Computed values

Crystal & Symmetry & System & expt. & Functional & Remark & Result \\
\hline
Na3Mn2O5 & P-1 & gap: HSE06, wavelength: 589, thickness: 500 & - & r2SCAN+U with independent particles and HSE06's gap, at 589 nm & - & refractive index n at 589 nm (below the direct band gap) 2.30; optical birefringence at λ = 589 nm (provided ħω is below the direct bandgap) 0.196 \\
spinel cadmium chromium sulfide & - & - & density = 4.26 g/cm³ (spinel, X-ray) & r²SCAN & - & crystallographic density D$_x$ 4.21 g cm⁻³; formation energy with respect to competing phases -38 meV per atom; cohesive energy (E$_{coh}$) 3.85 eV per atom \\
lithium disilicate & No. 37 & - & density = 2.454 g/cm³ (orthorhombic) & r²SCAN & - & crystallographic density D$_x$ 2.46 g cm⁻³; formation energy with respect to competing phases -2 meV per atom; cohesive energy (E$_{coh}$) 5.80 eV per atom \\
LuAgTe$_2$ & No. 156 & - & - & HSE & - & theoretical direct gap E$_g$^dir 2.48 eV \\
(C$_2$H$_7$N)(C$_2$N$_2$S$_4$) & No. 1 & - & - & r2SCAN+D4 & - & volume 14 Å³ per atom \\
MgMn$_6$In$_2$Ga$_2$Sn$_2$ & No. 191 & - & - & r²SCAN & - & net magnetic moment μ 0.0 μB per atom \\
antifluorite Li2Te & Fm-3m & - & - & r²SCAN & - & K$_0$ 27 GPa \\
LuGa$_2$ & No. 74 & - & - & r²SCAN & - & volume 19 Å³ per atom \\
SrRh & No. 62 & - & - & r²SCAN & - & formation energy -0.2 eV per atom \\
Co$_2$VO$_5$ & No. 2 & - & - & r²SCAN & - & largest atom-resolved magnetic moment 2.43 μB; saturation magnetisation μ_0M_s 0.00 T; E(lowest non-FM order) − E(FM) -13 meV per magnetic atom \\
perovskite cesium cadmium fluoride & - & - & bulk modulus = 63.31 GPa (perovskite (cubic), 298 K, adiabatic, ultrasonic pulse) & r²SCAN & - & K$_0$ 65 GPa \\
Cs$_2$CoO$_3$ & No. 12 & - & - & r²SCAN & - & volume 22 Å³ per atom \\
La$_2$NbSiN$_5$ & No. 9 & - & - & G0W0 with the Wannier-Mott model (from r2SCAN) & - & lowest direct exciton energy (G0W0+BSE) 1.43 eV \\
CsCr$_2$F$_6$ & No. 19 & - & - & r2SCAN+rVV10 & the magnetic order is undecided & net magnetic moment μ 0.0 μB per atom \\
T-YTaO4 & I41/a & - & YTaO4 (P2/c): volume = 12.22 Å³/atom (diffraction) & GGA-PBE & - & volume 13 Å³ per atom \\
EuRu$_2$P$_2$ & No. 139 & - & - & r²SCAN & - & largest atom-resolved magnetic moment 6.79 μB; saturation magnetisation μ_0M_s 0.92 T; absolute spin polarisation at the Fermi level 34 %; E(lowest non-FM order) − E(FM) 9 meV per magnetic atom \\
U$_2$ReIr & No. 25 & - & - & r²SCAN & - & G 47.4 GPa; E 129 GPa \\
ZrH$_2$I$_2$ & No. 12 & - & - & optB86b-vdW & - & formation energy -0.6 eV per atom \\
K$_2$Pt$_2$Zn & No. 72 & - & - & GGA-PBE & - & formation energy 0.0 eV per atom \\
La$_2$MgZn & No. 225 & - & - & r²SCAN & - & net magnetic moment μ 0.0 μB per atom \\
MnMoSCl$_3$ & No. 6 & - & - & r2SCAN+U & - & theoretical direct gap E$_g$^dir 2.55 eV \\
TiCu$_4$Al & No. 216 & - & - & r²SCAN & - & crystallographic density D$_x$ 7.02 g cm⁻³; formation energy with respect to competing phases 93 meV per atom; cohesive energy (E$_{coh}$) 4.11 eV per atom; N(E$_F$) 0.72 per eV per atom \\
silver selenide & No. 15 & - & Ag2Se (P212121): band gap = 0.07 eV (approximate) & r²SCAN & - & theoretical band gap E$_g$ 0.0 eV \\
BeZrF$_6$ & No. 225 & - & - & GGA-PBE & - & theoretical band gap E$_g$ 6.4 eV \\